Computed values

WC run on (0001) hexagonal ScCd3 surface [P63/mmc, #194], 9.6 Å thick (remark: doubtful) finished: density of electronic states g(E) within roughly 0.2 eV on either side of the Fermi level = 0.697 states/eV per atom
GGA-PBEsol run on (110) orthorhombic CoPd2Ni surface [Pmmm, #47], 8.5 Å thick finished: density of electronic states g(E) within roughly 0.2 eV on either side of the Fermi level = 1.405 states/eV per atom, spin polarization near the Fermi level = -75.27 %, largest atomic spin magnetic moment = 2.081 Bohr magnetons
GGA-PBEsol run on rhombohedral Sn2CGe [R3m, #160] finished: density of electronic states g(E) within roughly 0.4 eV on either side of the Fermi level = 0.211 states/eV per atom
WC run on rhombohedral elemental bismuth [R-3m, #166] finished: calculated band-gap energy = 0.0 eV; vs measured: smallest direct gap 0.01 eV (0 K, L-point gap of a semimetal, indirect band overlap)
HSEsol run on As, sheet (remark: doubtful: the cell's symmetry or starting geometry may have kept it from a lower structure) finished: calculated largest energy gap near the Fermi level = 0.737 eV, calculated HOMO-LUMO energy gap ΔE_HL = 0.737 eV
PET-OMat-S (machine-learned potential) run on monoclinic Sn2Pb6Se5Te2S [Pm, #6] finished: volume = 31 Å3/atom
rev-vdW-DF2 run on ZnTiAs2S8 [C2], sheet, 2 layers finished: calculated band-gap energy = 0.3 eV
GGA-PBEsol run on hexagonal zirconium(III) nitride [P63/mmc, #194], C on the N site, dopant: C, 12.5% finished: density of electronic states g(E) within roughly 0.4 eV on either side of the Fermi level = 0.261 states/eV per atom
GGA-PBE run on palladium(II) selenite, neutral Se vacancy defect in a sheet, 20-atom simulation cell (remark: doubtful) finished: electron affinity χ = 5.3 eV
GGA-PBEsol run on monoclinic Co3Ni3Sn4Te2S2 [Cm, #8] finished: density of electronic states g(E) within roughly 0.4 eV on either side of the Fermi level = 0.675 states/eV per atom
PET-OMAD-S (machine-learned potential) run on trigonal AgInSn [P3m1, #156] finished: volume = 23 Å3/atom
GGA-PBE run on tetragonal Si2GeC [P-4m2, #115] (remark: doubtful: the cell and its end members may not have kept one structure) finished: excess enthalpy over a mechanical mixture of F-43m SiC and F-43m SiGe = 426.6 meV atom⁻¹
GGA-PBEsol run on monoclinic Mg2Zn4S3Te3 [Cm, #8] finished: effective mass of electrons = 0.18 m₀
r²SCAN run on tetragonal zinc monoxide [I4/mmm, #139], neutral Zn vacancy defect, -0.8% biaxial (001) strain, 32-atom supercell, Zn-rich conditions (remark: doubtful: it includes the strain energy of another functional's geometry) finished: ΔE_f = 4.3 eV
HSE06@PBE run on demicheleite-(I) (bismuth thioiodide) [Pnma, #62], Se on the I site, 1-in-8 replacement finished: calculated largest energy gap near the Fermi level = 1.326 eV, calculated HOMO-LUMO energy gap ΔE_HL = 0.905 eV, total spin moment per cell = 1 Bohr magnetons, largest atomic spin magnetic moment = 0.308 Bohr magnetons; vs measured: undoped BiSI (Pnma): band gap 1.63 eV (band-edge photoluminescence peak at room temperature)
r2SCAN+D3(BJ) run on C54 titanium disilicide [Fddd, #70] finished: density of electronic states g(E) within roughly 0.2 eV on either side of the Fermi level = 0.336 states/eV per atom